Computed values

compound	space group	case	theory	remark	result	lab value
Li₂NiO₃ (111̄)	C2/m	spin-unpolarized	r²SCAN	-	γ_surf 1.57 J m⁻²	-
ZrSi2-type LuGe₂ (111)	-	same orientation, cut at a different position	r²SCAN	-	γ_surf 1.11 J m⁻²	-
Bi₂ThO₄Se	P4/mmm	-	r²SCAN+D4	-	mean atomic volume 17.1 A^3/atom	-
GaAs, doped with 10^20.35 cm⁻³ Be, grown at 900 °C with anion share 0.7	-	-	VASP (PBEsol with hybrid band edges)	in holes, at the solubility limit	log₁₀(doping limit/cm⁻³) 20.26	-
Ca₂Al₆O₁₁	P4₂/mnm	-	r²SCAN	-	net spin moment 0.00 Bohr magnetons per atom	-
Ge3Si2Te5	Cm	-	r²SCAN+D4	-	ΔEf 0.07 eV/atom	-
Si: silicon with 2 Cu and 1 H added, and 1 Si removed, in charge state +1, structure 323e59	-	-	our DFT code (PBEsol)	-	total energy change from the initial state -0.49 eV	-
LaHBr	R3̄m	-	vdW-DF-cx	-	net spin moment 0.00 Bohr magnetons per atom	-
potassium carbodiimide (K₂CN₂)	C2/m	-	r²SCAN	-	density ρ 2.19 g cm⁻³; energy relative to competing phases -161 meV/atom; cohesive energy (E_coh) 4.38 eV/atom	-
tungstic oxide (WO₃)	P31m	-	r²SCAN	-	density ρ 6.36 g cm⁻³; energy relative to competing phases 13 meV/atom; cohesive energy (E_coh) 6.42 eV/atom	WO3 (P21/c): density = 7.16 g/cm³ (crystalline, approximate), cohesive energy = 2439.8 kJ/mol (atomisation enthalpy at 298 K)
ilmenite-type magnesium metagermanate	-	-	r²SCAN	-	density ρ 4.96 g cm⁻³; energy relative to competing phases 9 meV/atom; cohesive energy (E_coh) 5.16 eV/atom	density = 4.97 g/cm³ (ilmenite)
NaLiPt2Al2	P-3m1	(0001) surface, another cut	r²SCAN+rVV10	-	γ_surf 0.82 J m⁻²	-
GdPt₃Ge	P4mm	-	r²SCAN	-	ΔEf -0.97 eV/atom	-
Ni₃B₁₂S₈	R3̄m	-	r²SCAN	-	net spin moment 0.00 Bohr magnetons per atom	-
fcc niobium dihydride	-	-	PBE	-	mean atomic volume 7.9 A^3/atom	volume = 7.92 Å³/atom (diffraction)
Si–CH₂–Si dimer with HO on the left and CN on the right at −1% applied strain	-	-	VASP (PBE, half hole)	-	shift of the nitrogen 1s core level -0.69 eV; Si 2p binding energy shift of the left atom 0.80 eV	-
YBiO₄ (121̄)	C2/c	-	r²SCAN+rVV10	-	γ_surf 1.05 J m⁻²	-
matlockite-type strontium bromide fluoride	P4/nmm	-	r²SCAN	-	density ρ 4.70 g cm⁻³; cohesive energy (E_coh) 4.72 eV/atom	-
MgO	Fm-3m	-	r²SCAN	-	hole self-trapping energy 0.33 eV; separation between the STH level and the top of the valence band 1.12 eV	-
LaNi4Pb	F-43m	-	r²SCAN+rVV10	-	ΔEf -0.14 eV/atom	-
LiBaRh₄ (112̄0)	P6̄m2	-	r²SCAN	-	γ_surf 1.07 J m⁻²	-
CsPt2Zn	Cmmm	-	PBE	-	net spin moment 0.00 Bohr magnetons per atom	-
Zn4P6ON12	I-43m	(310) surface	r²SCAN	may be polar	γ_surf 2.26 J m⁻²	-
B2 TaRu	Pm-3m	(211) surface	PBE	-	γ_surf 2.04 J m⁻²	-